Computed values

* Tl$_2$GeO$_3$ (#14): DD-r2SCANH with spin-orbit coupling energy by which the lowest direct gap exceeds the band gap with the DD-r2SCANH functional 0.21 eV
* BiCo3C9O9 (P63mc): r2SCAN+rVV10 cell volume per atom 15.9 Å³/atom [experiment: volume = 17.69 Å³/atom (diffraction)]
* Ti$_6$Re$_2$Os$_3$Hg$_5$ (#123): r2SCAN+rVV10 energy above the lowest-energy combination of other phases 35 meV atom⁻¹, DOS at E$_F$ 0.34 per eV per atom
* Be$_4$WN$_4$ (#156), gap: HSE06, wavelength: 589, thickness: 500: r2SCAN with independent particles and HSE06's gap absorption coefficient at 589 nm 1.29 per μm, theoretical maximum solar cell efficiency for a film 500 nm thick 11.5 %, independent-particle electronic dielectric constant 7.04
* SrYRh$_2$ (#59), (001) facet, slab: large: BEEF-vdW, on RPBE's structures (remark: relaxed again to a volume 10% larger than its try's) BEEF-vdW hydrogen adsorption energy E$_{ads}$ -0.54 eV, E$_{ads}$ of CH$_3$ (BEEF-vdW) 0.40 eV, BEEF-vdW adsorption energy of H relative to that of CH$_3$ -0.93 eV
* NaBC (P63/mmc): HSE06 calculated energy band gap 1.47 eV
* Ba$_{16}$AuZr$_3$O$_{24}$ (#2): r2SCAN0 calculated energy band gap 3.27 eV
* Sr$_{15}$LaBiCr$_{15}$O$_{64}$ (#81): r2SCAN density 4.29 g/cc, energy above the lowest-energy combination of other phases 32 meV atom⁻¹, energy of cohesion 5.26 eV per atom
* Rb2AgBiSe4 (Fddd): r2SCAN+rVV10 ΔE$_f$ -0.63 eV per atom
* SrRu$_2$O$_6$ (#162): r2SCAN shear modulus G 43 GPa, Young's modulus 113 GPa
* Ni16Ge15Sb (Pm): r2SCAN ΔE$_f$ -0.24 eV per atom
* ScIn5GaAl5TeS17 (P1): HSE06 calculated energy band gap 2.37 eV